Relaxed structures from a DFT study of Y on Ti's site in SrTiO3 (Pm-3m)

They can include metastable forms and reference structures, such as a clean host or a free molecule. Learned potentials proposed many of the starting structures, and made any amorphous part.

A periodic cell (O36Sr12Ti11Y, charge -1), relaxed in r2SCAN with forces of up to 0.15 eV/Å left:
60
Lattice="3.9067 7.8133 3.9067 3.9067 3.9067 -7.8133 -3.9067 7.8133 -3.9067" pbc="T T T"
Y 1.956 13.676 -9.76
Ti 1.96 9.755 -9.745
O 1.906 11.567 -9.43
O 2.14 6.009 -7.783
Sr 0.004 7.808 -7.804
O 1.841 9.52 -7.771
O -1.811 9.951 -7.826
Sr -0.035 11.709 -7.763
Sr 3.925 11.694 -7.773
O 2.226 13.952 -7.647
O 3.92 9.76 -6.011
O 1.985 11.726 -6.022
O 0.014 13.631 -5.984
O 3.908 17.507 -5.978
Ti 1.946 5.867 -5.859
Ti -1.967 9.764 -5.871
Ti 1.956 9.765 -5.854
Ti 1.978 13.692 -5.84
O 1.892 7.825 -5.658
O 0.005 9.822 -5.701
O 5.834 11.76 -5.694
O 3.936 13.706 -5.624
O 1.911 15.643 -5.618
O 3.759 5.922 -5.531
O -2.223 9.499 -4.059
O 1.738 5.708 -3.856
O -1.841 6.022 -3.882
Sr 0.028 7.778 -3.946
Sr 3.895 7.857 -3.863
O 5.76 9.626 -3.906
O 2.197 9.933 -3.927
Sr 3.929 11.747 -3.893
Sr 7.736 11.661 -3.925
Sr 0.043 11.755 -3.944
O 1.84 13.5 -3.874
O 0.162 9.716 -2.267
O 2.017 15.623 -2.178
O 2.034 7.816 -2.124
O 5.879 11.72 -2.095
O 3.893 13.659 -2.067
Ti 1.953 5.874 -1.959
Ti 1.977 9.778 -1.966
Ti 1.956 13.697 -1.963
Ti 5.866 9.759 -1.934
O 1.941 3.911 -1.769
O 0.006 5.877 -1.781
O 3.94 9.795 -1.809
O 1.951 11.732 -1.785
O 0.02 13.762 -1.822
Sr -0.009 3.944 -0.032
O 2.078 6.115 -0.013
Sr 3.915 7.831 -0.006
O 1.776 9.633 -0.005
Sr 3.9 11.717 -0.01
Sr 0.074 11.792 0.017
O 2.03 4.07 1.662
O 3.894 9.75 1.724
O 2 11.698 1.811
Ti 1.95 5.886 1.932
Ti 1.957 9.774 1.943

A periodic cell (O36Sr12Ti11Y, charge +1), relaxed in r2SCAN with forces of up to 0.23 eV/Å left:
60
Lattice="3.9067 7.8133 3.9067 3.9067 3.9067 -7.8133 -3.9067 7.8133 -3.9067" pbc="T T T"
Y 1.825 13.695 -9.7
O 1.906 11.579 -9.542
O 2.297 6.006 -7.793
Sr -0.029 7.861 -7.833
O 1.945 9.592 -7.803
Sr 3.865 11.721 -7.786
Sr 0.054 11.509 -7.665
O 2.269 13.879 -7.621
Ti 1.845 5.867 -6.033
O 1.945 11.729 -5.957
O 0.032 5.868 -5.891
Ti 1.969 9.728 -5.85
Ti -2.006 9.767 -5.852
O 3.898 9.863 -5.901
O 3.918 17.51 -5.925
O 0.001 9.744 -5.757
Ti 5.816 9.787 -5.818
O 0.034 13.703 -5.842
Ti 1.982 13.688 -5.82
O 1.98 7.798 -5.726
O 5.877 11.755 -5.727
O 1.931 15.655 -5.658
O 3.975 13.7 -5.583
O 3.537 5.817 -4.9
O 2.301 5.694 -4.048
O -2.263 9.572 -4.031
O 2.056 2.112 -3.94
O -1.939 5.997 -3.927
Sr -0.028 7.838 -3.926
O 5.828 9.633 -3.926
O 2.074 9.892 -3.912
Sr 0.035 11.727 -3.918
Sr 3.859 11.698 -3.925
O 1.925 13.507 -3.854
Sr 3.902 7.985 -3.756
O 0.055 9.786 -2.162
O 5.888 11.744 -2.164
O 0.083 5.849 -2.115
O 1.976 7.822 -2.145
O 1.97 15.613 -2.141
Ti -1.949 5.846 -2.009
Ti 1.915 9.791 -1.962
Ti 1.895 13.687 -1.984
O 3.924 9.797 -1.866
Ti 5.871 9.782 -1.912
O -0.013 13.674 -1.932
O 1.994 3.929 -1.845
Ti 2.021 5.909 -1.849
O 1.976 11.725 -1.807
Sr 0.004 4.039 -0.154
O 1.956 6.102 -0.044
Sr 3.913 7.848 -0.004
O 1.786 9.634 -0.008
Sr 3.914 11.706 -0.034
Sr 0.066 11.765 0.031
O 1.822 4.067 1.652
O 3.908 9.78 1.7
O 2.003 11.701 1.813
Ti 1.953 9.764 1.898
Sr 3.851 7.699 3.825

A periodic cell (O78Sr26Ti25Y, charge +1), relaxed in r2SCAN:
130
Lattice="11.72 3.9067 0 0 11.72 -3.9067 3.9067 0 11.72" pbc="T T T"
O 1.999 7.781 -2.126
O 7.815 9.74 -1.986
Ti 9.759 9.8 -1.963
O 5.875 11.715 -2.035
O 11.707 13.567 -2.008
O 5.866 7.805 -1.859
Ti 1.939 9.724 -1.938
O 3.909 9.763 -1.886
Ti 5.846 9.788 -1.938
O 7.83 13.677 -1.857
Ti 9.754 13.666 -1.95
O 9.724 11.716 -1.834
O 1.838 11.567 -1.721
O 1.61 1.79 -0.114
Sr 11.707 7.951 -0.123
O 6.007 2.035 0.001
Sr 7.788 3.842 -0.018
Sr 3.903 3.937 0.003
O 5.808 5.751 0.021
O 10.089 5.953 0.009
O 1.983 6.055 -0.013
Sr 3.91 7.834 0.015
Sr 7.79 7.896 -0.028
O 1.894 9.549 0.038
O 9.761 9.709 0.002
O 5.919 9.854 0.002
Sr 3.924 11.696 0.045
Sr 7.8 11.736 0.01
Sr 11.677 11.713 0.003
O 9.842 13.757 0.01
O 3.967 1.978 1.764
O 9.78 3.919 1.801
O 1.727 4.065 1.769
Ti 9.648 5.867 1.776
O 5.849 7.801 1.835
O 7.836 5.893 1.903
O 3.928 9.792 1.907
O 1.965 11.715 1.858
O 9.689 11.733 1.886
Y 1.837 1.96 2.02
Ti 5.843 1.961 1.976
O 3.898 5.811 1.985
Ti 1.92 5.903 1.982
Ti 5.792 5.867 1.992
O 9.825 7.814 1.987
Ti 1.972 9.737 1.981
O 7.821 9.726 1.989
Ti 5.869 9.763 1.967
Ti 9.77 9.765 1.96
O 11.701 9.939 1.961
O 5.899 11.717 2.045
Ti 9.731 13.645 1.983
O 5.914 3.919 2.056
O 11.725 13.627 2.057
O 2.027 7.837 2.151
O 11.326 5.819 2.932
O 10.083 5.769 3.767
O 5.742 1.865 3.916
Sr 7.808 3.851 3.927
O 1.956 5.744 3.936
O 5.878 5.973 3.889
Sr 7.807 7.862 3.927
O 5.838 9.639 3.903
O 9.801 9.833 3.916
Sr 3.916 11.689 3.903
Sr 7.809 11.711 3.916
Sr 11.702 11.742 3.933
O 9.653 13.6 3.925
O 13.752 13.804 3.93
Sr 3.98 3.963 3.979
Sr 3.916 7.824 3.951
Sr 11.724 7.999 4.04
O 2.249 2.173 4.099
Sr 11.736 3.671 4.056
O 7.824 1.998 5.748
O 5.875 3.92 5.745
O 7.919 5.846 5.683
O 5.873 11.702 5.711
O 13.689 11.724 5.749
O 11.754 5.894 5.824
O 9.786 7.809 5.774
O 7.828 9.769 5.831
O 11.729 13.663 5.777
Ti 5.854 1.958 5.912
O 9.824 3.922 5.939
O 3.951 5.886 5.862
Ti 5.92 5.869 5.88
Ti 13.699 5.865 5.895
O 3.928 9.735 5.917
Ti 5.871 9.771 5.871
Ti 9.762 9.779 5.884
O 11.731 9.791 5.912
Ti 13.705 9.773 5.895
Ti 9.734 13.675 5.899
Ti 13.651 13.652 5.855
Ti 9.852 5.862 5.996
O 5.93 7.806 5.96
O 9.759 11.72 5.951
O 3.946 1.948 6.123
O 13.695 7.848 6.087
Sr 3.863 11.567 7.733
O 6.072 2.06 7.806
Sr 7.842 3.898 7.846
Sr 11.731 3.852 7.846
Sr 3.96 3.951 7.822
O 5.962 5.747 7.776
O 9.828 5.95 7.825
Sr 3.922 7.805 7.815
Sr 7.83 7.831 7.842
O 9.722 9.678 7.823
O 5.919 9.876 7.816
O 13.71 9.924 7.831
Sr 7.821 11.706 7.808
Sr 11.71 11.726 7.825
O 13.617 13.547 7.818
O 13.505 5.727 7.863
Sr 11.752 7.849 7.856
O 3.904 1.96 9.494
O 9.793 3.907 9.685
Ti 13.704 5.854 9.702
O 13.688 7.816 9.693
Ti 5.825 1.951 9.767
O 7.844 5.839 9.759
O 3.929 5.878 9.751
Ti 5.9 5.883 9.788
O 5.863 3.915 9.868
O 13.682 3.904 9.911
Ti 9.797 5.867 9.865
O 11.742 5.87 9.939
O 7.811 1.962 9.95

A periodic cell (O36Sr12Ti11Y, charge +1), relaxed in HSE06 with forces of up to 0.12 eV/Å left:
60
Lattice="3.9067 7.8133 3.9067 3.9067 3.9067 -7.8133 -3.9067 7.8133 -3.9067" pbc="T T T"
Y 1.842 13.697 -9.702
O 1.922 11.576 -9.574
O -1.853 9.918 -7.851
O 2.284 5.991 -7.792
O 1.955 9.615 -7.803
Sr 3.869 11.719 -7.768
Sr 0.052 11.511 -7.66
O 2.236 13.862 -7.614
Ti 1.836 5.858 -6.043
O 0.037 5.879 -5.875
Ti 1.964 9.718 -5.856
O 3.898 9.876 -5.899
O 1.935 11.731 -5.934
O 3.921 17.523 -5.926
O 1.981 7.805 -5.751
O 0.005 9.742 -5.77
Ti -2.013 9.769 -5.845
Ti 5.804 9.78 -5.8
O 0.038 13.706 -5.827
Ti 1.972 13.686 -5.822
O 5.892 11.756 -5.748
O 1.946 15.657 -5.676
O 3.98 13.691 -5.61
O 3.528 5.818 -4.92
O 2.344 5.717 -4.079
O -2.242 9.594 -4.034
O -1.936 5.97 -3.924
Sr -0.021 7.84 -3.93
O 5.831 9.65 -3.929
O 2.064 9.869 -3.912
Sr 0.045 11.73 -3.928
Sr 3.848 11.696 -3.93
Sr 3.874 15.676 -3.931
Sr 3.899 7.983 -3.751
O 1.937 13.53 -3.846
O 5.876 11.739 -2.155
O 0.092 5.84 -2.112
O 1.977 7.817 -2.126
O 0.066 9.793 -2.134
O 1.958 15.613 -2.117
Ti -1.96 5.851 -2.014
Ti 1.914 9.798 -1.97
Ti 1.879 13.688 -1.99
O 2.002 3.93 -1.867
O 3.932 9.786 -1.875
Ti 5.864 9.783 -1.901
O -0.009 13.665 -1.93
Ti 2.017 5.913 -1.826
O 1.986 11.721 -1.828
Sr -0.011 4.033 -0.157
O 1.949 6.074 -0.045
Sr 3.915 7.851 -0.005
O 1.809 9.65 -0.006
Sr 3.899 11.696 -0.031
Sr 0.059 11.76 0.045
O 1.808 4.072 1.686
O 3.916 9.789 1.719
O 1.998 11.698 1.835
Ti 1.943 9.761 1.887
Sr 3.846 7.699 3.814

A periodic cell (O36Sr12Ti11Y, charge +1), relaxed in DD-RSH-CAM with forces of up to 0.19 eV/Å left:
60
Lattice="3.9067 7.8133 3.9067 3.9067 3.9067 -7.8133 -3.9067 7.8133 -3.9067" pbc="T T T"
Y 1.881 13.691 -9.707
O 1.923 11.567 -9.604
O -1.857 9.907 -7.852
O 2.255 5.977 -7.786
O 1.959 9.638 -7.806
Sr 3.876 11.716 -7.76
Sr 3.957 15.664 -7.756
Sr 0.047 11.527 -7.657
O 2.211 13.837 -7.606
Ti 1.82 5.856 -6.039
O 0.032 5.874 -5.876
Ti 1.966 9.717 -5.859
Ti -2.013 9.774 -5.851
O 3.898 9.875 -5.891
O 1.938 11.728 -5.915
O 3.918 17.523 -5.921
O 1.969 7.805 -5.785
O 0.006 9.745 -5.786
Ti 5.804 9.786 -5.803
O 5.894 11.76 -5.764
O 0.03 13.708 -5.811
Ti 1.963 13.688 -5.816
O 1.943 15.66 -5.69
O 3.975 13.686 -5.634
O 3.513 5.826 -4.948
O 2.347 5.739 -4.097
O -2.217 9.62 -4.042
O -1.943 5.946 -3.926
Sr -0.018 7.84 -3.932
O 5.828 9.668 -3.927
O 2.063 9.846 -3.914
Sr 0.054 11.724 -3.934
Sr 3.842 11.686 -3.941
Sr 3.868 15.684 -3.937
Sr 3.9 7.972 -3.753
O 1.941 13.553 -3.843
O 0.096 5.841 -2.1
O 1.991 7.808 -2.104
O 0.091 9.788 -2.114
O 5.861 11.744 -2.143
O 1.952 15.616 -2.1
Ti -1.966 5.848 -2.014
Ti 1.929 9.793 -1.975
Ti 1.886 13.687 -1.982
O 2.004 3.938 -1.879
O 3.935 9.78 -1.883
Ti 5.867 9.79 -1.904
O 1.984 11.718 -1.854
O -0.004 13.668 -1.931
Ti 2.015 5.91 -1.815
Sr -0.011 4.03 -0.158
O 1.952 6.053 -0.041
Sr 3.919 7.854 0
O 1.83 9.668 -0.007
Sr 3.885 11.692 -0.019
O 1.814 4.079 1.727
O 3.915 9.787 1.731
Ti 1.948 9.763 1.894
O 1.989 11.697 1.852
Sr 3.851 7.703 3.81
